{"compound": "InAlPAs", "space_group": "R3m", "method": "PBEsol", "bulk modulus [GPa]": 69}
{"compound": "LiSr2NS", "space_group": "P4/mmm", "method": "PET-OMat-S (machine-learned potential)", "bulk modulus [GPa]": 54}
{"compound": "Ca2In2S5", "space_group": "P-3m1", "method": "vdW-DF2", "elastic constant C33 [GPa]": 46.99, "elastic constant C44 [GPa]": 10.57, "Poisson's ratio (Hill average)": 0.297}
{"compound": "Sr2Rh", "space_group": "Fm-3m", "method": "MS2", "computed band gap [eV]": 0.00}
{"compound": "Ag2SnS2Se", "space_group": "Cmc2_1", "method": "PBEsol", "volume [Å³ per atom]": 24.7}
{"compound": "HfPdAgGa", "space_group": "F-43m", "method": "HISS", "density of states within about 0.2 eV of the Fermi level [states/eV per atom]": 0.258, "mean Fermi velocity [10⁵ m/s]": 7.084}
{"compound": "KAlSeTe", "space_group": "I2_12_12_1", "method": "PET-MAD-S 1.6 (machine-learned potential)", "remark": "without LO-TO splitting", "highest zone-center phonon frequency [cm⁻¹]": 367}
{"compound": "tetragonal Fe2B", "space_group": "I4/mcm", "method": "r2SCAN", "volume [Å³ per atom]": 9.1, "observed": "volume 9.24 Å³/atom (diffraction)"}
{"compound": "KAgO", "space_group": "P4/nmm", "method": "TASK", "computed smallest direct gap [eV]": 1.026}
{"compound": "ScHfN", "space_group": "P-6m2", "method": "PBEsol", "formation energy [eV per atom]": -1.34}
{"compound": "Mg3Se2Te", "space_group": "I-4m2", "method": "LDA+SOC", "hole mass (harmonic mean over directions) [m_e]": 0.433}
{"compound": "YInO3", "space_group": "Pnma", "method": "r2SCAN", "lowest optical phonon at the zone centre (negative if imaginary) [cm⁻¹]": 46.12, "mean electronic relative permittivity": 4.222, "long-wavelength refractive index (mean over directions)": 2.055}
{"compound": "W2Ti2Si3Ge", "space_group": "Pm", "method": "r2SCAN", "density of states within about 0.2 eV of the Fermi level [states/eV per atom]": 0.450}
{"compound": "In3AlAsSb3", "space_group": "R3m", "method": "HSE06", "volume [Å³ per atom]": 31.9}
{"compound": "Sr3CaO4", "space_group": "Cmmm", "method": "MACE-MPA-0+D3(BJ) (machine-learned potential)", "bulk modulus [GPa]": 93}
{"compound": "chalcopyrite CuInS2", "space_group": "I-42d", "system": "(100) plane strained biaxially by -3%", "method": "PBEsol", "energy relative to the unstrained cell [meV/atom]": 9.144, "mean in-plane stress, positive in tension [GPa]": -2.390}
{"compound": "Ni2AuZn", "space_group": "Cmmm", "method": "HSE06", "remark": "doubtful", "mean Fermi velocity [10⁵ m/s]": 5.993}
{"compound": "HfZrN2O", "space_group": "I4mm", "method": "PBEsol", "formation energy [eV per atom]": -2.21}
{"compound": "InGa3P3Sb", "space_group": "P3m1", "method": "PBEsol", "remark": "doubtful", "lattice thermal conductivity along the c axis at 300 K [W/(m K)]": 13.87}
{"compound": "WMoSi3C5", "space_group": "R3m", "method": "r2SCAN", "remark": "without LO-TO splitting", "highest zone-center phonon frequency [cm⁻¹]": 816}
{"compound": "CsRb3Fe2O4", "space_group": "Amm2", "method": "r2SCAN", "formation energy [eV per atom]": -1.27}
{"compound": "Sc2SeTe2", "space_group": "R-3m", "system": "+1.5% shear strain between [1-100] and [11-20]", "method": "HSE06", "computed band gap [eV]": 0.75}
{"compound": "HfTa4NbC6", "space_group": "P3m1", "method": "PET-MAD-S 1.6 (machine-learned potential)", "remark": "without LO-TO splitting", "highest zone-center phonon frequency [cm⁻¹]": 651}
{"compound": "cinnabar CdTe", "space_group": "P3_121", "system": "(10-10) in-plane biaxial strain of +2.4%, no out-of-plane cell relaxation", "method": "PBEsol", "mean distance to the nearest neighbour [Å]": 2.877, "shortest distance from Cd to its first shell of neighbours [Å]": 2.876, "longest distance from Cd to its first shell of neighbours [Å]": 2.892}